According to PBEsol+DMFT at 600 K, paramagnetic, LiMn₈N₁₂ (No. 187) (double counting: following, bands: pbesol, kelvin: 600) has an Eg (DMFT, paramagnetic) of 0.0 eV, a DFT+DMFT mass enhancement factor of 1.60, a Sommerfeld coefficient γ per formula unit from DMFT of 49.7 mJ/(mol K²), a largest long-lived local moment along one axis in paramagnetic DMFT of 1.00 μB and a largest DMFT instantaneous on-site magnetic moment (z component) of 2.23 μB.
According to r2SCAN, Ta₁₀Ir₄Cu (No. 136) has a volume per atom of 16.4 A^3/atom.
According to r2SCAN+rVV10, Sr₅Bi₆NiO₁₂Cl₆ (No. 38) has a net magnetization of 0.00 Bohr magnetons per atom.
At the r2SCAN level, CrAgAl₂ (No. 123) shows a largest local moment of 3.27 μB, a μ0M of 0.00 T, an abs(P(EF)) of 0.00 % and an energy of the lowest non-ferromagnetic order relative to the ferromagnetic state of -162 meV per magnetic atom.
According to r2SCAN, FeAl₂Ge (No. 136) has a mass per unit volume of 4.88 g/cm^3, a formation energy ΔEcp relative to the most competing phases of 108 meV per atom, a cohesive energy of 4.01 eV/atom and a DOS at EF of 0.23 per eV per atom.
According to r2SCAN, SrCaSi (No. 62) has a mass per unit volume of 2.85 g/cm^3, a formation energy ΔEcp relative to the most competing phases of -20 meV per atom and a cohesive energy of 3.40 eV/atom.
According to r2SCAN, LiTmTa₅ (No. 129) (remark: 4f levels left out) has a calculated band gap Eg of 0.00 eV.
At the r2SCAN level, Ga7B3 (P-3m1) shows a ΔHf of 0.23 eV/atom.
At the diffusion Monte Carlo on cohesion (with LDA's fixed nodes, against r2SCAN) level, ordered Rb₄CI₁.₅Br₁.₅ (No. 166) shows a diffusion Monte Carlo correction to the cohesive energy of 0.09 eV/atom.
At the r2SCAN level, NbMoSn2 (P2/c) shows a volume per atom of 25.5 A^3/atom.
At the r2SCAN level, NiAl₂ZrN₄ (No. 25) shows a ΔHf of -0.99 eV/atom.
At the r2SCAN+rVV10 level, MgCoTe₃ (No. 4) shows a volume per atom of 26.8 A^3/atom.
At the r2SCAN+rVV10 level, Rb₇Li₅Cd₃Mn₂Fe₂Se₁₄ (No. 22) shows a bulk modulus B0 of 30 GPa.
According to r2SCAN, CaMn2GeN4 (Pc) has a volume per atom of 12.7 A^3/atom.
According to r2SCAN, by a search for non-collinear orders, RuTaO₅ (No. 55) has a net magnetic moment (non-collinear calculation) of 0.00 μB per formula unit.
According to r2SCAN, chromium(II) selenide (No. 129) has a largest local moment of 3.41 μB, a μ0M of 0.00 T and an energy of the lowest non-ferromagnetic order relative to the ferromagnetic state of -109 meV per magnetic atom. In the lab, CrSe (phase not stated) shows an ordered moment of 2.9 μB (for Cr, in the basal plane, only the component perpendicular to c; non-collinear umbrella structure, total moment is larger, neutron diffraction).
At the r2SCAN level, orthorhombic calcium metaplumbate shows a bulk modulus B0 of 130 GPa.
At the r2SCAN+U level, YCoMnO5 (Pbam) shows a largest local moment of 2.56 μB, a μ0M of 0.00 T and an energy of the lowest non-ferromagnetic order relative to the ferromagnetic state of -22 meV per magnetic atom.
According to r2SCAN+rVV10, Li3Ba2EuBi3 (P63/mcm) (remark: the magnetic order is undecided) has a net magnetization of 0.78 Bohr magnetons per atom.
According to r2SCAN+rVV10, Ti₂PN (No. 62) has a mass per unit volume of 4.60 g/cm^3, a formation energy ΔEcp relative to the most competing phases of 123 meV per atom, a cohesive energy of 6.10 eV/atom and a DOS at EF of 0.46 per eV per atom.
According to r2SCAN, ZrPt₃Si (No. 63) has a ΔHf of -0.97 eV/atom.
According to r2SCAN, chromium(III) telluride (No. 163) has a volume per atom of 25.7 A^3/atom. In the lab, it shows a volume of 24.27 Å³/atom (diffraction).
According to r2SCAN+rVV10, Ti₂AsF (No. 123) has a largest local moment of 0.84 μB, a μ0M of 0.00 T, an abs(P(EF)) of 0.00 % and an energy of the lowest non-ferromagnetic order relative to the ferromagnetic state of -58 meV per magnetic atom.
According to HSE06, AcBiOS₂ (No. 129) has a calculated smallest direct gap of 1.30 eV.